formula; symmetry; system; theory; remark; result; expt.
trigonal ordered VS1.5Te0.5; P3m1; -; HSEsol; -; largest local magnetic moment (spin contribution) 1.117 Bohr magnetons; -
rhombohedral ordered MgGe0.5Si0.5O3; R3; -; GGA-PBEsol; -; elastic Debye temperature θ_D 788.6 K; -
tetragonal ordered Hf0.25Zr0.75O2; P-4m2; -; GW (G₀W₀@PBE); -; theoretical energy band gap 5.69 eV; -
trigonal HfPtS2Se2; P3m1; +2% uniaxial strain along [1-100], other dimensions held; PBE+D3(BJ); doubtful; electron band mass 0.51 mₑ; -
monoclinic Sr2CoSbO6; C2/m; -; r2SCAN meta-GGA; -; net magnetization 0.00 μB per atom; -
orthorhombic ordered In0.5Ga0.5Se; Pmn21; -; GGA-PBEsol; doubtful; "direction-averaged optical dielectric constant 13.85; direction-averaged n(0) 3.722"; -
Ta6CN2; P312; -0.8% biaxial strain in the (10-10) plane; GGA-PBE; -; "DOS within ~0.2 eV of E_F 0.302 states/eV per atom; strain-induced change in total energy 3.124 meV per atom; average in-plane normal stress (+ tensile, − compressive) -4.495 GPa"; -
trigonal NbWTa2S3Te3Se2; P3m1; -; rVV10; -; atomic volume 23.3 A^3/atom; -
monoclinic ordered Hf0.5Ti0.5O2; P21/m; -; SevenNet-l3i5 (machine-learned potential); -; atomic volume 11.0 A^3/atom; -
cubic indium germanate; Fd-3m; at 4.5 GPa; GGA-PBEsol; -; atomic volume 10.4 A^3/atom; In2Ge2O7 (C2/m) at ambient pressure: volume = 12.73 Å³/atom (300 K, diffraction)
tetragonal Zr10NiSnAs4; I422; -; GGA-PBE; -; atomic volume 19.7 A^3/atom; -
t-tellurium; -; -2.25% uniaxial strain along [11-20]; GGA-PBEsol; -; average transverse strain 0.602 %; -
cubic ordered Mg0.5Cd0.5Co2O4; F-43m; +0.75% biaxial strain in the (110) plane; GGA-PBE; -; atomic volume 10.3 A^3/atom; -
hexagonal RuTiSn; P63/mmc; -; WC; -; DOS within ~0.2 eV of E_F 0.673 states/eV per atom; -
rhombohedral IrCu; R-3m; started as CuPt type; WC; -; "DOS within ~0.2 eV of E_F 1.163 states/eV per atom; ⟨v_F⟩ 3.694 10⁵ m/s"; -
orthorhombic TiV2NbO8; Cmm2; -2% uniaxial strain along [001]; GGA-PBE; -; net magnetization 0.25 μB per atom; -
cubic BeNi; Pm-3m; -; GGA-PBEsol; -; "volumetric mass density 6.463 g/cm3; average nearest-neighbor distance 2.244 Å; lattice constant a 2.591 Å; avg. NN distance at the Ni site (8 neighbors) 2.244 Å"; density = 6.25 g/cm³ (B2), a = 2.625 Å (B2)
spinel germanium nitride; -; -; optB86b-vdW; doubtful: it includes the strain energy of another functional's geometry; formation energy from the elements -0.13 eV per atom; Ge3N4 (phase not stated): formation enthalpy = -68.2 kJ/mol (298 K)
Cu3AgBr4; P-43m; +2% biaxial strain in the (001) plane; GGA-PBE; -; "strain-induced change in total energy 1.583 meV per atom; average in-plane normal stress (+ tensile, − compressive) 0.506 GPa"; -
rhombohedral ordered Cd0.5Zn0.5O; R3m; -1.5% biaxial strain in the (10-10) plane; GGA-PBE; -; "strain-induced change in total energy 2.876 meV per atom; average in-plane normal stress (+ tensile, − compressive) -2.120 GPa"; -
hexagonal silicon carbide; P-6m2; -; rev-vdW-DF2; -; formation energy from the elements 0.24 eV per atom; SiC (phase not stated): formation enthalpy = -65.3 kJ/mol (298 K)
monoclinic CdHg4ZnTe6; Cm; -; HSE03; -; theoretical energy band gap 0.43 eV; -
orthorhombic Mg2CrMoO8; Amm2; -; PET-OMat-S (machine-learned potential); -; atomic volume 13.2 A^3/atom; -
orthorhombic TaW2ReS8; Pmm2; -; PBE+D3(BJ); -; theoretical energy band gap 0.00 eV; -